GGA-PBE run on TiLa2PbO6 [R-3, No. 148] finished: calculated smallest direct gap = 2.239 eV
DFT-LDA run on AlIn3O6 [R3, No. 146] (remark: doubtful) finished: hole mass (harmonic mean over directions) = 1.665 m_e
revPBE run on 2H-GaAs, under uniaxial strain of -2.25% in the [11-20] direction (remark: without LO-TO splitting) finished: highest zone-center phonon = 255 cm⁻¹; vs measured: GaAs (P63mc): highest zone-centre phonon 267 cm⁻¹ (nanostructure, Raman scattering at room temperature)
GGA-PBE run on NbScSrBaO6 [P4/nmm, No. 129] finished: volume = 14.0 Å³ per atom
GW (G₀W₀@PBE) run on YLuO3 [P3m1, No. 156] (remark: doubtful: the result may have an error that comes from the set-up or the analysis) finished: calculated smallest direct gap = 4.405 eV
GGA-PBE run on Pt2GeSi [P21/m, No. 11], biaxially strained by +1.5% in the (010) plane finished: volume = 16.4 Å³ per atom
MACE-MPA-0 (machine-learned potential) run on Nb2CaPbO6 [P4/mmm, No. 123] finished: lowest optical phonon at the zone centre (negative if imaginary) = -110.3 cm⁻¹
GGA-PBEsol run on NaLaAg2Zn2 [Cm], -0.8% uniaxial strain along [010] finished: density of states within about 0.2 eV of the Fermi level = 0.630 states/eV per atom, energy relative to the unstrained cell = 0.366 meV/atom, uniaxial stress, positive in tension = -0.505 GPa
PBE+D3 run on Ga3In5Se5S3 [Pm, No. 6] finished: formation energy = -0.60 eV per atom
DFT-LDA run on BeLiAs [P4/nmm, No. 129], under uniaxial strain of -1% in the [100] direction finished: hole mass (harmonic mean over directions) = 0.284 m_e, energy relative to the unstrained cell = 0.796 meV/atom, uniaxial stress, positive in tension = -1.677 GPa
MACE-MPA-0 (machine-learned potential) run on B1 ZrN finished: formation energy = -1.74 eV per atom; vs measured: formation enthalpy -87 kcal/mol (298 K)
SevenNet-0 (machine-learned potential) run on RuLiN [P63mc, No. 186] finished: formation energy = -0.13 eV per atom